formula & symmetry & theory & calculated E$_{gap}$ [eV] & observed \\
\hline
monoclinic Ag$_{2}$GeHgS$_{4}$ & Pc & DD-RSH-CAM with spin-orbit coupling & 1.9 & - \\
orthorhombic C$_{2}$FeN$_{7}$Sr$_{6}$ & P2$_{1}$2$_{1}$2 & DFT (r2SCAN) & 1.2 & - \\
tetragonal InLiO$_{2}$ & I4$_{1}$/amd & hybrid DFT (HSE06) & 3.4 & band gap = 4.0 eV (tetragonal, powder, UV-vis diffuse reflectance) \\
rhombohedral AlInO$_{2}$ & R$\bar{3}$m & r2SCAN+rVV10 & 0.0 & - \\